DFT results

## ScHfCuZn (P4mm)
DFT (r2SCAN) results
volume per atom: 17.5 Å3/atom

## LaYHgZn (F-43m)
AM05 results
formation energy per atom: -0.52 eV/atom

## Sn2Si3 (R3m)
BEEF-vdW results
volume per atom: 26.5 Å3/atom

## CsRbH<sub>2</sub>S<sub>2</sub> (Pm), under biaxial strain of +0.75% in the (100) plane
hybrid DFT (HSE06) results
calculated smallest valence-to-conduction band gap at the same k-point: 4.120 eV

## YMnRuGe<sub>2</sub> (F222)
HSE12 results
total magnetic moment per atom: 0.66 Bohr magnetons per atom

## SnN<sub>2</sub> (Pa-3)
PET-OMAD-S (machine-learned potential) results
volume per atom: 10.9 Å3/atom

## SrLa<sub>2</sub>Ag (P4mm)
hybrid DFT (HSE06) results
remark: doubtful
⟨v<sub>F</sub>⟩: 2.620 10⁵ m/s

## NiAs-type NbS
DFT (LDA) results
volume per atom: 14.9 Å3/atom
expt.: volume = 15.42 Å³/atom (diffraction)

## SrYRu<sub>2</sub>Ge<sub>2</sub> (P4mm)
LAK results
DOS within ~0.2 eV of E<sub>F</sub>: 0.625 states/eV per atom

## AgAu<sub>2</sub>PS<sub>4</sub> (I-42m)
DFT (PBEsol) results
minimum optical phonon frequency ω<sub>min</sub> at the Γ point (imaginary modes negative): -41.49 cm⁻¹

## Mg<sub>2</sub>Zn<sub>3</sub>S<sub>4</sub>Se (Imm2)
hybrid DFT (HSE06) results
calculated band-gap energy: 3.37 eV

## MgHgSe<sub>2</sub> (I-42d)
hybrid DFT (HSE06) results
volume per atom: 27.8 Å3/atom

## Ba<sub>3</sub>CaIr<sub>2</sub>Ag<sub>2</sub>N<sub>2</sub> (Fmmm)
hybrid DFT (HSE06) results
formation energy per atom: -0.45 eV/atom

## MoNbPd<sub>4</sub> (Pmmm)
DFT (PBEsol) results
compression modulus: 236 GPa

## Y<sub>2</sub>HfP<sub>3</sub> (I4/mmm)
DFT (PBEsol) results
ρ(300 K): 19.9 μΩ·cm

## CdSnSiO<sub>5</sub> (C2/c), -0.8% uniaxial strain parallel to [001]
DFT (PBEsol) results
calculated band-gap energy: 2.37 eV

## LaAuZn<sub>2</sub>Ge (I4mm)
vdW-DF-C09 results
formation energy per atom: -0.56 eV/atom

## In<sub>4</sub>GaAs<sub>4</sub>Sb (I-4m2), under biaxial strain of +0.75% in the (001) plane
PBE0 results
calculated smallest valence-to-conduction band gap at the same k-point: 0.601 eV

## ScPO<sub>4</sub> (P2/c)
SevenNet-l3i5+D3(BJ) (machine-learned potential) results
minimum optical phonon frequency ω<sub>min</sub> at the Γ point (imaginary modes negative): 143.5 cm⁻¹

## Be<sub>3</sub>ZnSe<sub>4</sub> (P-43m)
DFT (PBEsol) results
remark: doubtful: two programs disagree under PBEsol
mean phonon thermal conductivity κ<sub>ph</sub> at a temperature of 300 K: 28.74 W/m·K
mean κ<sub>lat</sub> of the monoisotopic crystal at T = 300 K: 33.11 W/m·K

## FeRh<sub>2</sub>In (R-3m)
r2SCAN+rVV10 results
remark: not the ground state
total magnetic moment per atom: 0.00 Bohr magnetons per atom

## OsSi<sub>4</sub>P<sub>4</sub> (P1)
r2SCAN+SOC results
remark: doubtful: it includes the strain energy of another functional's geometry
formation energy per atom: -0.37 eV/atom

## SrCaPt3Zn (R3m)
PET-OMAD-S (machine-learned potential) results
minimum optical phonon frequency ω<sub>min</sub> at the Γ point (imaginary modes negative): 78.22 cm⁻¹

## Zn<sub>3</sub>SSe<sub>2</sub> (Cmc2<sub>1</sub>)
SOGGA11 results
calculated smallest valence-to-conduction band gap at the same k-point: 1.996 eV